Simulation summary

Q: What does LDA give for Cu substituting for Co (site 3 of 3) in Co3Pd (Pmm2) (8.33% Cu)?
A: The density of states within about 0.4 eV of the Fermi level is 0.975 states/eV per atom, the spin polarisation near the Fermi level is -57.90 %, the net spin moment of the cell is 19.57 μB and the largest spin moment on one atom is 1.735 μB.

Task: estimate the PBE result for a neutral Si vacancy in Si-II (32-site supercell).
Answer: density of states within about 0.4 eV of the Fermi level 0.367 states/eV per atom

Q: What does LDA give for a S-for-C substitution (next to 6 Hf) in C4 Hf3 Nb1 (R-3m) (sublattice concentration 1/16)?
A: The density of states within about 0.4 eV of the Fermi level is 0.225 states/eV per atom.

Q: What does PW91 give for TiSi (Cmmm)?
A: The density of states within about 0.4 eV of the Fermi level is 0.596 states/eV per atom.

Q: What does PBE give for NbRu3 (P4/mmm) (under -1.6% of biaxial strain in the (001) plane)?
A: The density of states within about 0.4 eV of the Fermi level is 1.106 states/eV per atom.

As measured, Fe (Im-3m) has an ordered moment of 2.2 μB (for Fe, neutron scattering).
Q: What does r2SCAN give for ferrite (Fe)?
A: The density of states within about 0.4 eV of the Fermi level is 0.711 states/eV per atom, the spin polarisation near the Fermi level is -54.71 % and the largest spin moment on one atom is 2.747 μB.

Task: estimate the PBE+D3(BJ) result for Hf1 Nb1 S6 Sn1 (P3m1).
Answer: density of states within about 0.4 eV of the Fermi level 0.245 states/eV per atom

Q: What does rVV10 give for NbWSSe3 (Pmm2)?
A: The density of states within about 0.4 eV of the Fermi level is 0.441 states/eV per atom.

Q: What does r2SCAN give for TaTi2Si3C6 (P3m1) (remark: doubtful)?
A: The density of states within about 0.4 eV of the Fermi level is 0.167 states/eV per atom.

Q: What does PBEsol give for a neutral Sc-on-Ti antisite defect in H4 Sc1 Ti1 (R-3m) (24-site supercell)?
A: The density of states within about 0.4 eV of the Fermi level is 0.281 states/eV per atom.

Q: What does r2SCAN give for Al4 Cu1 Ru1 (P4/nmm)?
A: The density of states within about 0.4 eV of the Fermi level is 0.400 states/eV per atom.

Q: What does AM05 give for Al3 O6 V1 (R-3) (remark: doubtful)?
A: The density of states within about 0.4 eV of the Fermi level is 0.192 states/eV per atom and the spin polarisation near the Fermi level is 82.38 %.

Q: What does PBEsol give for a W-for-As substitution in famatinite-type Cu3AsSe4 (sublattice concentration 1/4)?
A: The density of states within about 0.4 eV of the Fermi level is 0.412 states/eV per atom.

Q: What does r2SCAN give for Au1 Zr2 (I4/mmm)?
A: The density of states within about 0.4 eV of the Fermi level is 0.595 states/eV per atom.

Task: estimate the PBEsol result for MoSi2-type Hf2Cu (I4/mmm) (under -0.8% of biaxial strain in the (001) plane).
Answer: density of states within about 0.4 eV of the Fermi level 0.579 states/eV per atom

Q: What does r²SCAN+D3(BJ) give for N2 Ta1 W1 (Pmm2)?
A: The density of states within about 0.4 eV of the Fermi level is 0.378 states/eV per atom.